According to DFT-PBEsol, a two-dimensional (2D) nanosheet of 2H-tantalum(IV) sulfide (space group P6$_3$/mmc, no. 194) (N = 2 layers) has a work function of 5.99 eV. When TaS2 (P63/mmc) is measured, the work function is 5.6 eV.